Q: What does a hybrid's calculation of manganese's light (HSE06 ΔSCF on r2SCAN+U's structure, scaled to measurement) give for Ca₂Mg₂ThGe₃O₁₂ (space group I4₁/acd)?
A: The luminescence energy of divalent manganese is 1.7 eV.

Q: What does r2SCAN give for La2CoN2 (space group I4/mmm)?
A: The calculated density is 7.03 g/cm³, the formation energy with respect to competing phases is 57 meV per atom, the cohesive energy per atom is 5.60 eV/atom and the N(EF) is 0.34 per eV per atom.

Q: What does r2SCAN give for Tb2PtSn (space group P21/m)?
A: The formation enthalpy is -1.13 eV/atom.

Q: What does r2SCAN+U give for Ti₃V₅O₁₆ (space group Cm)?
A: The formation enthalpy is -2.65 eV/atom.

Task: estimate the r2SCAN+rVV10 result for CsMgSiTe₃ (space group P3̄1m).
Answer: volume 36.1 Å3/atom

Task: estimate the r2SCAN result for a (001)-oriented surface of LaNi₃Ge₃ (space group P4/nmm) (no spin).
Answer: work function 4.76 eV

Task: estimate the r2SCAN+rVV10 result for AgGa₄As₃Se₂ (space group I4̄m2).
Answer: volume 23.3 Å3/atom

Task: estimate the r2SCAN result for calcium sulfite (CaSO₃) (space group P3̄).
Answer: shear modulus 29 GPa and Young's modulus of elasticity 74 GPa